Simulation summary

monoclinic NbInO4 by DFT-r2SCAN → a-axis lattice constant 4.862 Å, length of lattice vector b 5.803 Å, c lattice constant 5.158 Å, density ρ 6.201 g/cm3, average nearest-neighbor distance 1.955 Å, ∠(a, c) of the conventional cell 91.03 degrees [measured: a = 4.836, b = 5.771, c = 5.144 Å (powder X-ray diffraction, on the paper's own axes)]